First-principles data

1. AlCl2CrO2 in No. 25: r²SCAN+D3(BJ) volume 15 Å³/atom
2. Pt4Ta in No. 87: r²SCAN+SOC volume 16 Å³/atom
3. AuInNi in No. 216: TM volume 18 Å³/atom
4. Ag2Cu2Ti3Zr in No. 107: PET-OMat-S (machine-learned potential) volume 17 Å³/atom
5. Al2AsGa2P3 in No. 156: r²SCAN+rVV10 volume 21 Å³/atom
6. cesium auride oxide in No. 221: DFT (r2SCAN) volume 39 Å³/atom; vs experiment: Cs3AuO (P63/mmc): volume 37.49 Å³/atom (diffraction)
7. Mg2ScAg in P4mm: DFT (LDA) volume 20 Å³/atom
8. Pb2SnSTe2 in P3m1, at 3 GPa: HISS volume 29 Å³/atom
9. GaB2 in P6/mmm: DFT (r2SCAN) volume 9 Å³/atom
10. Ga3O8ScZn2 in No. 166: PBEsol+U volume 10 Å³/atom
11. PbSe2Sn in No. 123, -0.8% (001) biaxial strain: DFT-PBEsol volume 27 Å³/atom
12. Al5As2N2Sb in No. 160: DFT (r2SCAN) volume 18 Å³/atom
13. CaCdS4Zn2 in No. 38: MACE-MPA-0+D3(BJ) (machine-learned potential) volume 23 Å³/atom
14. AlGaIn2PSb3 in No. 8: hybrid DFT (HSE06) volume 30 Å³/atom
15. BaSbAsO6 in P312, at 8 GPa: hybrid DFT (HSE06) volume 14 Å³/atom
16. MoAs in P-6m2, -3% uniaxial strain along [0001]: DFT (r2SCAN) volume 16 Å³/atom
17. CoCu3Ni2Sn6 in No. 148: MACE-MPA-0 (machine-learned potential) volume 18 Å³/atom
18. C3VZr2 in No. 139: DFT (r2SCAN) volume 12 Å³/atom
19. Zr2SnS5Se in P3m1, at 3 GPa: HSE06+D3(BJ) volume 21 Å³/atom
20. CuAl2-type iron digermanide: DFT (LDA) volume 13 Å³/atom
21. Ir3V in No. 221, at 6 GPa: hybrid DFT (HSE06) volume 13 Å³/atom; vs experiment: Ir3V (Pm-3m) at ambient pressure: volume 13.85 Å³/atom (diffraction)
22. alpha-nitrogen (N), at 1 GPa: HSE06+D3 (remark: doubtful: two programs disagree under rVV10) volume 18 Å³/atom
23. CsRb2TcO4 in I-4: hybrid DFT (HSE06) volume 23 Å³/atom
24. antiperovskite Ba3OSn: DFT-PBEsol volume 31 Å³/atom; vs experiment: volume 32.34 Å³/atom (diffraction)